First-principles data

| formula | space group | system | experiment | method | remark | result |
|---|---|---|---|---|---|---|
| NiTe | R-3m | - | - | DFT-LDA | - | N(E) within ~0.2 eV of E_F 0.588 states/eV per atom; mean Fermi velocity ⟨v_F⟩ 5.741 10⁵ m/s |
| W2ZrTiN4 | Pmm2, no. 25 | - | - | DFT-LDA | doubtful: it includes the strain energy of another functional's geometry | enthalpy of formation -1.23 eV/atom |
| wurtzite ZnO | P63mc | +2.4% uniaxial strain along [0001], other dimensions held | ZnO (P63mc): highest zone-centre phonon 552 cm⁻¹ (the silent B1 mode, at 10 K, by inelastic neutron scattering, on a single crystal) | DFT (PBE) | without LO-TO splitting | highest optical phonon frequency at Γ 494 cm⁻¹ |
| ordered Hg0.5Zn0.5Te | P3m1, no. 156 | +1.5% biaxial strain in the (0001) plane | - | DFT (PBE) | - | V/N 33.8 A^3/atom |
| KLiTaNbO6 | R3, no. 146 | - | - | RPBE | doubtful: it includes the strain energy of another functional's geometry | enthalpy of formation -2.41 eV/atom |
| In2AlP3 | P3m1, no. 156 | on the lattice of In2AlAs3 | - | PET-MAD-S 1.6+D3(BJ) (machine-learned potential) | without LO-TO splitting | highest optical phonon frequency at Γ 395 cm⁻¹ |
| WMoO6 | P4/mmm | - | - | DFT (PBE) | - | N(E) within ~0.2 eV of E_F 0.109 states/eV per atom |
| YAlO3 | R-3c, no. 167 | - | YAlO3 (P63/mmc): volume 12.34 Å³/atom (diffraction) | AM05 | - | V/N 10.1 A^3/atom |
| Ga5Al3P4As4 | Cm, no. 8 | - | - | SevenNet-l3i5+D3(BJ) (machine-learned potential) | without LO-TO splitting | highest optical phonon frequency at Γ 427 cm⁻¹ |
| Si2ZrO6 | Immm | - | - | mBJ | doubtful | harmonic average of the effective mass of holes over crystal directions 2.442 m_e |
| Ba2CuSe3 | P-6 | - | - | r2SCAN meta-GGA | - | ρ 4.036 g/cm³; mean distance to the closest neighbouring atom 2.606 Å; lattice constant a 7.510 Å; lattice constant c 4.845 Å; average first-shell bond length around the Se site 2.312 Å |
| W2TaSi3 | Cm, no. 8 | - | - | DFT (PBEsol) | - | N(E) within ~0.2 eV of E_F 0.476 states/eV per atom |